DFT results

DFT-PBEsol predicts that Al2NP (space group P3m1) (+1% biaxial strain in the (0001) plane) has a lattice constant a of 3.494 Å, a c-axis lattice parameter of 5.736 Å, a mass density of 2.709 g/cm3, a mean distance to the closest neighbouring atom of 2.031 Å, a shortest P–neighbor distance in the first coordination shell of 2.255 Å and a longest center-to-vertex distance in the P coordination polyhedron of 2.362 Å.
DFT-PBE predicts that AlGaP2 (space group P-4m2) (-1.5% uniaxial strain along [110]) has a lattice constant a of 3.878 Å, a c-axis lattice parameter of 5.526 Å, a mass density of 3.170 g/cm3, a mean distance to the closest neighbouring atom of 2.379 Å, a shortest Al–neighbor distance in the first coordination shell of 2.378 Å and a longest center-to-vertex distance in the Al coordination polyhedron of 2.378 Å.
DFT-PBEsol gives Ga2AlAs3 (space group P3m1) (+0.8% biaxial strain in the (0001) plane) a lattice constant a of 4.055 Å, a c-axis lattice parameter of 9.809 Å, a mass density of 4.650 g/cm3, a mean distance to the closest neighbouring atom of 2.465 Å, a shortest Ga–neighbor distance in the first coordination shell of 2.462 Å and a longest center-to-vertex distance in the Ga coordination polyhedron of 2.479 Å.
PBE+D3(BJ) predicts that NbWMo2S8 (space group Cm) has a lattice constant a of 24.51 Å, a length of lattice vector b of 3.193 Å, a c-axis lattice parameter of 5.535 Å, a mass density of 5.707 g/cm3, a mean distance to the closest neighbouring atom of 2.409 Å and a β (conventional cell) of 103.0 deg.
DFT-PBE gives CoCuInSb (space group Pmn21) (-1.2% biaxial strain in the (001) plane) a lattice constant a of 3.940 Å, a length of lattice vector b of 5.040 Å, a c-axis lattice parameter of 7.207 Å, a mass density of 8.332 g/cm3, a mean distance to the closest neighbouring atom of 2.535 Å and a shortest Sb–neighbor distance in the first coordination shell of 2.564 Å.
PBE+U gives Li2FeV3O10 (space group Pm) a lattice constant a of 4.994 Å, a length of lattice vector b of 3.553 Å, a c-axis lattice parameter of 11.81 Å and a β (conventional cell) of 93.60 deg.
PBE+D3(BJ) predicts that W4SSe7 (space group Pm) has a lattice constant a of 5.652 Å, a length of lattice vector b of 3.264 Å, a c-axis lattice parameter of 12.73 Å, a mass density of 9.336 g/cm3, a mean distance to the closest neighbouring atom of 2.503 Å and a β (conventional cell) of 90.01 deg.
DFT-PBEsol predicts that MgInAlO4 (space group R3m) (+0.5% uniaxial strain along [0001]) has a lattice constant a of 3.280 Å, a c-axis lattice parameter of 25.30 Å, a mass density of 4.863 g/cm3, a mean distance to the closest neighbouring atom of 1.947 Å, a shortest O–neighbor distance in the first coordination shell of 1.865 Å and a longest center-to-vertex distance in the O coordination polyhedron of 2.181 Å.
DFT-PBEsol predicts that GaInAl2N4 (space group P2/m) has a lattice constant a of 5.212 Å, a length of lattice vector b of 3.008 Å, a c-axis lattice parameter of 5.235 Å, a mass density of 6.313 g/cm3, a mean distance to the closest neighbouring atom of 2.085 Å and a β (conventional cell) of 109.3 deg.
DFT-PBEsol predicts that Li4NCl (space group R-3m) (-1% biaxial strain in the (0001) plane) has a lattice constant a of 3.576 Å, a c-axis lattice parameter of 19.71 Å, a mass density of 1.763 g/cm3, a mean distance to the closest neighbouring atom of 2.061 Å, a shortest Cl–neighbor distance in the first coordination shell of 2.481 Å and a longest center-to-vertex distance in the Cl coordination polyhedron of 2.481 Å. Measurements on unstrained Li4NCl (R-3m) find a = 3.662, c = 19.772 Å (powder).
PBE+D3(BJ) gives W2ZrS6 (space group P3m1) (-1% biaxial strain in the (0001) plane) a lattice constant a of 3.238 Å, a c-axis lattice parameter of 17.99 Å, a mass density of 6.620 g/cm3, a mean distance to the closest neighbouring atom of 2.450 Å, a shortest W–neighbor distance in the first coordination shell of 2.422 Å and a longest center-to-vertex distance in the W coordination polyhedron of 2.425 Å.
DFT (r2SCAN) predicts that TaWMo2P4 (space group Amm2) (+1% biaxial strain in the (001) plane) has a lattice constant a of 3.285 Å, a length of lattice vector b of 6.502 Å, a c-axis lattice parameter of 11.20 Å, a mass density of 9.445 g/cm3, a mean distance to the closest neighbouring atom of 2.473 Å and a shortest P–neighbor distance in the first coordination shell of 2.463 Å.